formula; symmetry; system; method; remark; mean atomic volume [A^3/atom]; expt.
L12 Pt3Mn; -; -; PET-OMat-S (machine-learned potential); -; 15.1; volume = 14.80 Å³/atom (diffraction)
Ba2V2O7; C2/m; -; vdW-DF2; -; 19.5; -
MgO2; Cmcm; -; PBEsol+D3; -; 10.2; -
NbRuP; F-43m; -; DFT (LDA); -; 15.8; -
RhBa3O6; C2/m; -; HSE12s; not the ground state; 16.3; -
Al4PAs2Sb; R3m; -; DFT-PBEsol; -; 23.7; -
Ti5NbC6; P-3m1; uniaxial strain ∥ [0001]: +3%; DFT-HSE06; -; 10.4; -
NiIrSr2; R3m; -; rVV10; -; 30.6; -
MgZn2Se2Te; P3m1; -; PET-OMat-S (machine-learned potential); -; 26.9; -
MgPt2Zn3; P6/mmm; -; r2SCAN+rVV10; -; 16.0; -
Hg4Mg2Se5Te; P3m1; -; PET-OMAD-S (machine-learned potential); -; 28.9; -
beta-MoB; Cmcm; -1.6% biaxial strain in the (001) plane; MACE-MPA-0 (machine-learned potential); -; 10.2; unstrained MoB (I41/amd): volume = 10.23 Å³/atom (diffraction)